Compound, Space group, Case, experimental value, Method, Remark, Result
In4ZnCdO8, F-43m, at a pressure of 20 GPa, -, PBEsol, -, average volume per atom 11.9 Å³/atom
h-boron nitride, -, uniaxial [1-100] strain of -1.6%, -, rev-vdW-DF2, -, lowest q = 0 optical phonon frequency ν_opt (minus sign if imaginary) 33.58 cm⁻¹
Zr4GeSb7, Pm, -, -, LDA, doubtful: it includes the strain energy of another functional's geometry, E_form -0.64 eV atom⁻¹
AlAuMn2, Pmmm, +1.5% equibiaxial strain in (001), -, PBEsol, -, maximum first-shell Au–neighbour separation r_max 2.844 angstrom; (001) out-of-plane strain -0.993 %
Zn3CdS2Te2, Cmm2, "+2% (010) biaxial strain, out-of-plane dimension fixed", -, r²SCAN, -, mean NN distance 2.499 angstrom; shortest center-to-vertex distance in the Cd coordination polyhedron 2.599 angstrom; maximum first-shell Cd–neighbour separation r_max 2.787 angstrom
NaSbTe2, R-3m, uniaxial [0001] strain of +2.4%, "unstrained NaSbTe2 (alloy, Fm-3m): band gap 0.47 eV", PBE+D3(BJ), -, calculated VBM–CBM gap 0.76 eV
HgTe, P3221, -2.25% uniaxial strain along [1-100], -, PBEsol, -, mean transverse strain ε_trans 0.736 %
TaVO4, Cmc2_1, -, -, PBEsol, -, average volume per atom 11.4 Å³/atom
Au3Sn, Pm-3m, -, -, WC, -, average volume per atom 18.8 Å³/atom
ZnCu2O4, I4_1/amd, -, -, CHGNet 0.3.0 (machine-learned potential), -, average volume per atom 11.4 Å³/atom
WSnTe4, P-6m2, +1.5% equibiaxial strain in (0001), -, rev-vdW-DF2, -, calculated VBM–CBM gap 0.00 eV
spinel VMg2O4, -, -, -, LDA, without LO-TO splitting, highest optical phonon frequency at Γ 780 cm⁻¹
BeAu, Pm-3m, -, -, PBEsol+SOC, -, electronic DOS in a window of about ±0.2 eV centered on the Fermi energy 0.237 states/eV per atom; average vF 12.78 10⁵ m/s; energy difference ΔE with respect to the P213 phase 37.25 meV atom⁻¹
Hf4Al2CN, P-3m1, +1.5% biaxial strain in the (0001) plane, -, LDA, -, average volume per atom 15.7 Å³/atom
hexagonal tantalum disilicide, -, uniaxial [1-100] strain of -1.5%, unstrained TaSi2 (P6422): volume 14.47 Å³/atom (diffraction), r²SCAN, -, average volume per atom 14.3 Å³/atom
SnGe3, R3m, -1% biaxial strain in the (11-20) plane, -, PBEsol, -, lattice parameter c 20.29 angstrom; theoretical density 5.498 g/cm^3; mean NN distance 2.495 angstrom; shortest center-to-vertex distance in the Sn coordination polyhedron 2.580 angstrom; maximum first-shell Sn–neighbour separation r_max 2.627 angstrom; (11-20) out-of-plane strain 0.641 %
In2Pt3, P6_3/mmc, -, -, PBEsol, -, average volume per atom 18.5 Å³/atom
GaInSb2, P3m1, -, -, LDA, -, lowest q = 0 optical phonon frequency ν_opt (minus sign if imaginary) 32.19 cm⁻¹
α-tin, Fd-3m, -, bulk modulus 42.6 GPa (α (diamond cubic)), PBE, -, K0 37 GPa
Au5Sb, R32, +0.8% biaxial strain in the (0001) plane, -, PBE+D3(BJ), doubtful, electronic DOS in a window of about ±0.2 eV centered on the Fermi energy 0.259 states/eV per atom
AlSc3Zn2O8, R-3m, +2% equibiaxial strain in (0001), -, PET-MAD-S 1.6 (machine-learned potential), -, average volume per atom 11.5 Å³/atom
Sr2VOF6, Cc, -, -, PBE+U, -, average volume per atom 14.0 Å³/atom
AgSc2GeN4, P-6m2, -, -, SCAN, -, calculated VBM–CBM gap 0.00 eV
Zn3CdTe4, P3m1, -, -, r²SCAN+D3(BJ), doubtful: it includes the strain energy of another functional's geometry, E_form -0.50 eV atom⁻¹
Mg3B2MnO8, Pmc2_1, -, -, PBE+U, -, maximum spin magnetic moment on a single atom 3.280 μ_B
Ge2SbAsTe5, P3m1, +1% equibiaxial strain in (0001), -, PBE0@PBE, "doubtful: the step to a band edge, which was taken from another method's bands, may not hold here", calculated smallest direct gap 1.001 eV
Al2YSc3N6, Cm, -, -, PBE, -, me* 0.66 m_e
gamma-lithium orthovanadate, -, uniaxial [001] strain of +3%, "unstrained Li3VO4 (Pmn21): optical gap 3.87 eV (single crystal, UV-visible transmission edge)", B3LYP, -, calculated smallest direct gap 5.790 eV
η-Hf3N2, R-3m, -1% uniaxial strain along [0001], -, PW91, -, electronic DOS in a window of about ±0.2 eV centered on the Fermi energy 0.308 states/eV per atom
SnO2, C2, -, -, PBEsol, -, average of the 4 shortest interatomic distances from the Sn site 1.947 angstrom
L10 FeNi, -, "+2% (001) biaxial strain, out-of-plane dimension fixed", -, SevenNet-l3i5 (machine-learned potential), without LO-TO splitting, highest optical phonon frequency at Γ 215 cm⁻¹
cubic Laves phase Co2Sc, -, -, -, PBE, -, net magnetic moment μ 0.59 μ_B/atom